According to optPBE-vdW, Au1 Ga2 Pt1 (Pmc21) has an electronic density of states near the Fermi level (within about 0.4 eV) of 0.306 states/eV per atom. At the HISS level, the (110) Co1 H6 La1 Sr1 surface (F-43m) (10.3 Å thin film) (remark: doubtful) shows an IP of 3.2 eV. According to PET-OMat-S (machine-learned potential), a two-dimensional structure of Re1 S2 Se2 W1 (remark: doubtful: the cell and its end members may not have kept one structure) has an alloy formation energy referenced to the corresponding WReS4 and WReSe4 sheets of -6.319 meV atom⁻¹. At the r2SCAN level, scheelite SrWO4 shows a shear modulus (VRH average) of 35.56 GPa, a Young's modulus (Voigt–Reuss–Hill average) of 91.96 GPa, a single-crystal elastic constant C11 of 126.4 GPa, a single-crystal elastic constant C12 of 63.55 GPa, a single-crystal elastic constant C13 of 45.45 GPa and a single-crystal elastic constant C33 of 110.0 GPa. According to HISS, the (001) Cr1 S3 Th1 surface (Pnma) (5.8 Å thin film) (remark: not the ground state; doubtful) has an electron affinity (EA) of 3.9 eV. At the SCAN+rVV10 level, the (001) Mo1 O6 Sc2 surface (P42/mnm) (18.5 Å thin film) shows an IP of 4.6 eV. According to r2SCAN+D3(BJ)-ATM, a Sc-for-Ta substitution (Sc_Ta) in trirutile-type MgTa2O6 (site fraction 1/8) has a substitutional energy of 4.0 eV. At the PBEsol level, Pd2 Pt1 Sn3 Y3 (P-62m) shows a calculated E_gap of 0.0 eV. At the PET-MAD-S 1.6 (machine-learned potential) level, Sc7 Se12 Te2 Y7 (R3) (large pair separation) (remark: doubtful: the cell, or its vacuum, may be too small for this result) shows a defect pairing energy (negative when pairing is favourable) of -0.071 eV. When undoped I4 S1 Tl6 (P4/mnc) is measured, the band gap is 2.1 eV. According to PBEsol, a Br-for-I substitution (Br_I) in I4 S1 Tl6 (P4/mnc) (site fraction 1/16) has a calculated largest energy gap near the Fermi level of 1.350 eV and a calculated energy gap between occupied and unoccupied states of 1.350 eV. When Ca1 F2 (Fm-3m) is measured, the surface energy is 0.45 J/m² (298 K). According to SG4, the (311) Ca1 F2 surface (Fm-3m) (8.2 Å thin film) (remark: doubtful: it includes the strain energy of another functional's geometry) has a surface energy γ of 0.9 J m⁻². At the HSE06 level, LaZrNi2Ge2 (P-3m1) shows a calculated E_gap of 0.0 eV. At the r2SCAN level, the (110) O6 Sr1 V2 surface (C2/m) (6.7 Å thin film) (remark: doubtful: the cells may differ in a second way, such as a distortion that only some of them made, so their differences needn't come from the stated change) shows a calculated Eg^dir of 3.041 eV. At the r2SCAN level, the (10-10) Al2 Ir3 Mn1 surface (P-3m1) (7.3 Å thin film) shows an electronic density of states near the Fermi level (within about 0.2 eV) of 0.553 states/eV per atom, a spin polarization around the Fermi energy of 18.30 % and a max. atomic spin moment ms of 3.723 μB. According to PBEsol, Fe1 Nb1 Ni2 (I4/mmm) has a mean atomic volume of 12 Å³/atom. At the PBEsol level, a neutral C vacancy (site 4 of 8) in TiSi7C8 (Cm) (32-atom cell, from the pure elements) shows a defect formation enthalpy ΔHf of 3.6 eV. According to PBEsol, cubic perovskite CsMnCl3 has a max. atomic spin moment ms of 4.334 μB. According to PBEsol, the (100) Au1 K1 O2 surface (Cmcm) (6.5 Å thin film) has an IP of 3.9 eV. Experimentally, Bi2 O2 S1 (Pnnm) has a = 3.874 Å (X-ray diffraction, on the paper's own axes). According to r2SCAN, Bi2 O2 S1 (Pnnm) has a lattice parameter a of 3.923 Å, a cell length b of 11.97 Å, a c lattice constant of 3.853 Å, a ρ_calc of 8.849 g/cc, an average nearest-neighbor distance of 2.373 Å and a S–neighbour distance averaged over the 20 closest atoms of 3.515 Å. At the HSE12s level, neutral Sn on the Te site (Sn_Te) (next to 2 Re and 1 Sn) in Re3 S4 Sn1 Te4 (R3m) (24-site supercell) shows an electronic density of states near the Fermi level (within about 0.4 eV) of 0.322 states/eV per atom. At the r2SCAN level, YTi2Pd9 (P4/mmm) shows a lattice parameter a of 3.962 Å and a c lattice constant of 11.87 Å. According to r2SCAN, a neutral C vacancy in Cr4AuGaC2 (P-6m2) (32-atom cell) has an electronic density of states near the Fermi level (within about 0.4 eV) of 0.781 states/eV per atom. At the HSE06 level, the (010) Cd2 S5 Zn3 surface (Cm) (5.8 Å thin film) shows an electron affinity (EA) of 3.4 eV. At the r2SCAN level, Ti2Ru3BiAs (Cm) shows a mean atomic volume of 17 Å³/atom.